According to AM05, TaMoS2Se2 [P3m1, No. 156] (remark: doubtful) has an average DOS within approximately ±0.4 eV of the Fermi level of 0.344 states/eV per atom. According to r²SCAN, MgCuSe2 [P3m1, No. 156] (applied [11-20]–[0001] shear of +4.5%) has a DOS at the Fermi level of 0.598 states/eV per atom and a ⟨vF⟩ of 3.264 10⁵ m/s. At the HSE06@PBE level, ordered MoSe1.5Te0.5 [P3m1, No. 156] shows a computed minimum direct energy gap of 1.621 eV. In the lab, MoSe1.5Te0.5 (alloy, P63/mmc) shows an optical gap of 1.42 eV (1 layer, photoluminescence peak). According to GGA-PBEsol, NbMoN2 [P-3m1, No. 164] (biaxially strained by -1% in the (10-10) plane) has a volume of 10.0 Å³/atom. According to SCAN, Mn3Ge [Pm-3m] (remark: doubtful) has an enthalpy of formation of -0.05 eV/atom. According to GGA-PBEsol, ScBiO3 [R3c, No. 161] has a volume of 13.5 Å³/atom. In experiments on ScBiO3 (C2), the volume is 13.73 Å³/atom (diffraction). At the GGA-PBE level, TaWSi4 [C2/m, No. 12] (biaxially strained by +2.4% in the (010) plane) shows a volume of 14.6 Å³/atom. At the DFT-LDA level, a sheet of ordered WSe1.5Te0.5 (remark: doubtful) shows an electron affinity (EA) of 4.06 eV. At the DFT-LDA level, ordered Ga0.5Al0.5N [Pmc21, No. 26] shows a volume of 10.7 Å³/atom. According to PET-OMat-S (machine-learned potential), WMo2Si6 [C222, No. 21] (biaxially strained by -0.5% in the (010) plane) has an E_strained − E_unstrained of 1.016 meV/atom and a mean in-plane stress σ∥ (positive = tensile) of -2.361 GPa. According to PBEsol+D3(BJ), ordered Hg0.5Cd0.5Se [P3m1, No. 156] (under an applied pressure of 3 GPa) has a volume of 26.5 Å³/atom. At the rigid-ion Morse (force field) level, CoZnO2 [Cm, No. 8] (biaxially strained by -0.75% in the (001) plane) shows an E_strained − E_unstrained of 0.997 meV/atom and a mean in-plane stress σ∥ (positive = tensile) of -1.816 GPa.